Compound & Symmetry & Method & Result & experiment \\
\hline
MgBeSe$_2$ & #122 & the RPA on formation and cohesion (on r²SCAN's orbitals) & RPA cohesive energy 3.56 eV/atom; RPA energy of formation ΔE$_f$ -1.24 eV/atom & - \\
AlAsO4 & P3121 & the RPA on formation and cohesion (on r²SCAN's orbitals) & RPA cohesive energy 4.93 eV/atom & - \\
TiP-type HfAs & - & the RPA on formation and cohesion (on r²SCAN's orbitals) & RPA cohesive energy 5.63 eV/atom & - \\
ordered ZnTe$_{0.5}$S$_{0.5}$ & #8 & the RPA on formation and cohesion (on r²SCAN's orbitals) & RPA cohesive energy 2.56 eV/atom; RPA energy of formation ΔE$_f$ -0.77 eV/atom & - \\
InSb-IV & Cmcm & the RPA on formation and cohesion (on r²SCAN's orbitals) & RPA cohesive energy 2.64 eV/atom; RPA energy of formation ΔE$_f$ -0.04 eV/atom & InSb (F-43m): cohesive energy 523 kJ/mol, formation enthalpy -30.5 kJ/mol \\
SrRu2As2 & I4/mmm & the RPA on formation and cohesion (on r²SCAN's orbitals) & RPA cohesive energy 4.74 eV/atom & - \\
CoAl2 & Fddd & the RPA on formation and cohesion (on r²SCAN's orbitals) & RPA cohesive energy 3.94 eV/atom & - \\
SrZr$_2$As$_3$ & #164 & the RPA on formation and cohesion (on r²SCAN's orbitals) & RPA cohesive energy 4.90 eV/atom & - \\
BaB$_3$C$_2$N & #51 & the RPA on formation and cohesion (on r²SCAN's orbitals) & RPA cohesive energy 5.81 eV/atom; RPA energy of formation ΔE$_f$ -0.45 eV/atom & - \\
Al2ZrO5 & Cmcm & the RPA on formation and cohesion (on r²SCAN's orbitals) & RPA cohesive energy 6.48 eV/atom & - \\
Zr$_4$PtGa$_3$ & #44 & the RPA on formation and cohesion (on r²SCAN's orbitals) & RPA cohesive energy 5.45 eV/atom & - \\
TaAs & #109 & the RPA on formation and cohesion (on r²SCAN's orbitals) & RPA cohesive energy 6.08 eV/atom & - \\
SrIn$_2$ & #194 & the RPA on formation and cohesion (on r²SCAN's orbitals) & RPA cohesive energy 2.67 eV/atom & - \\
HfPt$_6$In & #225 & the RPA on formation and cohesion (on r²SCAN's orbitals) & RPA cohesive energy 6.08 eV/atom & - \\
Zr3Nb2Sn2Si & Cmcm & the RPA on formation and cohesion (on r²SCAN's orbitals) & RPA cohesive energy 6.00 eV/atom & - \\
Zr$_4$PtSi$_4$ & #12 & the RPA on formation and cohesion (on r²SCAN's orbitals) & RPA cohesive energy 6.22 eV/atom & - \\